Simulation summary

AgHg2BSe2S2 (Pmn21, no. 31) by GGA-PBEsol (remark: without LO-TO splitting) → highest optical phonon frequency at Γ 657 1/cm
Ag2TlGaO4 (P-3m1, no. 164) by MACE-MPA-0 (machine-learned potential) (remark: without LO-TO splitting) → highest optical phonon frequency at Γ 565 1/cm
AgZn2InO4 (I-42m, no. 121), under uniaxial strain of -2% in the [110] direction by r²SCAN (remark: without LO-TO splitting) → highest optical phonon frequency at Γ 578 1/cm
ScAl4N5 (I4/m, no. 87) by r²SCAN (remark: without LO-TO splitting) → highest optical phonon frequency at Γ 747 1/cm
CsVCl6 (R-3, no. 148) by DFT-LDA (remark: without LO-TO splitting) → highest optical phonon frequency at Γ 354 1/cm
Mg2ScAg (F-43m, no. 216) by HSE (remark: without LO-TO splitting) → highest optical phonon frequency at Γ 271 1/cm
RbGeSbBr6 (P312), -1% uniaxial strain along [0001] by r²SCAN (remark: without LO-TO splitting) → highest optical phonon frequency at Γ 186 1/cm
HgMg3Se3Te (P3m1, no. 156), +2.4% (11-20) biaxial strain, out-of-plane dimension fixed by GGA-PBEsol (remark: without LO-TO splitting) → highest optical phonon frequency at Γ 273 1/cm
Ru3PdAl4 (Pmmm, no. 47) by GGA-PBEsol (remark: without LO-TO splitting) → highest optical phonon frequency at Γ 356 1/cm
Mg2SeTe (R3m) by r²SCAN (remark: without LO-TO splitting) → highest optical phonon frequency at Γ 300 1/cm
ZrTi2O6 (Cm), at 10 GPa by r²SCAN+D3(BJ) (remark: without LO-TO splitting) → highest optical phonon frequency at Γ 853 1/cm
Ba2PdLi (R3m, no. 160) by HSE (remark: doubtful: differences from other cells or methods may come from unequal k-meshes, smearings or other settings; without LO-TO splitting) → highest optical phonon frequency at Γ 311 1/cm
Pt5Pb (Cmmm, no. 65), keeping the Pt5Ga lattice by r²SCAN (remark: without LO-TO splitting) → highest optical phonon frequency at Γ 207 1/cm
Sr4SnSe5 (R-3m, no. 166) by HSE (remark: without LO-TO splitting) → highest optical phonon frequency at Γ 196 1/cm
Cd3Zn3S2Te4 (Cm), +1.5% biaxial strain in the (001) plane, other dimensions held by GGA-PBEsol (remark: without LO-TO splitting) → highest optical phonon frequency at Γ 267 1/cm
BaSrAu4Ag2Zn4 (C2/m, no. 12) by GGA-PBEsol (remark: without LO-TO splitting) → highest optical phonon frequency at Γ 183 1/cm
Cu2ScGaSe4 (I-42m) by N12 (remark: without LO-TO splitting) → highest optical phonon frequency at Γ 270 1/cm
Cs2Cu2Cl2IBr (Amm2, no. 38), under uniaxial strain of +3% in the [001] direction by HSE (remark: without LO-TO splitting) → highest optical phonon frequency at Γ 228 1/cm
HfZrTiTe6 (P312, no. 149) by optB88-vdW (remark: without LO-TO splitting) → highest optical phonon frequency at Γ 214 1/cm
K3F2Br (Immm, no. 71) by SG4 (remark: without LO-TO splitting) → highest optical phonon frequency at Γ 217 1/cm
BCl (P42/nmc, no. 137), pressurized to 1.5 GPa by rVV10 (remark: without LO-TO splitting) → highest optical phonon frequency at Γ 1353 1/cm [observed: BCl (P42/nmc) at ambient pressure: highest zone-centre phonon = 1302 cm⁻¹ (Raman and infrared spectroscopy)]
titanium disulfide (P42/mnm, no. 136), pressurized to 6 GPa by GFN1-xTB (tight binding) (remark: without LO-TO splitting) → highest optical phonon frequency at Γ 418 1/cm
CaCuPtSi2 (I-4m2, no. 119), (001) plane strained biaxially by -1.2% by HSE (remark: without LO-TO splitting) → highest optical phonon frequency at Γ 402 1/cm
LiScSTe (P3m1, no. 156), keeping the LiLuSTe lattice by GGA-PBEsol (remark: without LO-TO splitting) → highest optical phonon frequency at Γ 350 1/cm